Simulation summary

formula & symmetry & system & method & remark & result & measured \\
\hline
Cu₂MgGeTe₄(1 1 2) slab & I4̄2m, tetragonal & - & r²SCAN+rVV10 & may be polar & surface energy per unit area 0.5 J/m² & - \\
strontium neodymium silicide SrNdSi₄ & I4̄m2, tetragonal & - & anisotropic Eliashberg theory in r²SCAN & - & superconducting transition temperature from anisotropic Eliashberg theory in r2SCAN, including any correction for spin-orbit coupling 2.0 K & - \\
La4CO3 & Cmmm & - & r²SCAN+rVV10 & - & compression modulus 127 GPa & - \\
calcium vanadium oxide Ca₂VO₃ & P3̄m1, trigonal & - & r²SCAN & - & E_f -2.9 eV/atom & - \\
Sc5Hf3N8 & R-3m & - & r²SCAN & - & minimum over directions of the r2SCAN phonon-limited resistivity ρ at 300 K 10.10 μΩ-cm & - \\
intermetallic Hf₂MnZn & P4/mmm, tetragonal & - & r²SCAN & - & compression modulus 143 GPa & - \\
Ca₂SF₂ & P3̄m1, trigonal & - & HSE06 & - & lattice contribution to the a-axis thermal conductivity at 300 K (HSE06 + BTE) 4.71 W/(m K); lattice thermal conductivity κb at 300 K from HSE06 BTE calculations 4.71 W/(m K); c-axis lattice thermal conductivity at 300 K from the Boltzmann transport equation with HSE06 6.06 W/(m K); mean free path above which phonons carry half of the heat at 300 K (Boltzmann transport, HSE06) 11.5 nm; average isotopically pure lattice thermal conductivity at 300 K (BTE, HSE06) 5.20 W/(m K); relative contribution of four-phonon processes to the scattering of heat-carrying modes at 300 K, from the Boltzmann transport equation with HSE06 13.5 % & - \\
B20 nickel monosilicide & P2₁3, cubic & - & linear response in r²SCAN & - & total EPC strength 0.24 & - \\
cupric iodate (Cu(IO₃)₂) & P2₁, monoclinic & - & harmonic phonons (r²SCAN+U, with PBEsol+U's Born charges) & - & minimum Γ-point optical phonon frequency using r2SCAN with a Hubbard U correction (imaginary modes negative) 68 cm^-1; highest zone-centre mode frequency from r²SCAN+U, neglecting LO–TO splitting 803 cm^-1; r2SCAN+U frequency of the lowest cell-doubling zone-boundary phonon (imaginary modes listed as negative) 37 cm^-1; maximum phonon frequency (r2SCAN+U) 819 cm^-1; average vibrational frequency from r2SCAN with a Hubbard U correction 337 cm^-1; high-to-low edge ratio of the lowest vibrational band gap in r2SCAN with a Hubbard U correction (1 if no gap exists) 1.09 & - \\
ScAl2B6 & P6/mmm & (0001) surface & r²SCAN & - & surface energy per unit area 1.6 J/m² & - \\
In3Se2S2 & R-3m & - & r²SCAN & - & computed electronic band gap 0.0 eV & - \\
orthorhombic magnesium silicon nitride & - & - & r²SCAN+rVV10 & - & r2SCAN-BTE κl ∥ a at 300 K 54.43 W/(m K); BTE-calculated b-direction phonon thermal conductivity κph at 300 K in r2SCAN 62.61 W/(m K); c-axis lattice thermal conductivity at 300 K from the Boltzmann transport equation with r2SCAN 61.73 W/(m K); κ-weighted median phonon MFP (r2SCAN, BTE, 300 K) 221.0 nm; mean κ_lat at 300 K with no phonon–isotope scattering (r2SCAN phonon BTE) 62.46 W/(m K); 4ph scattering rate Γ_4ph normalised by the total rate for heat-carrying modes at 300 K (BTE with r2SCAN force constants) 2.1 % & thermal conductivity 23 W/(m K) (polycrystal, 300 K), thermal conductivity 21.9 W/(m K) (ceramic) \\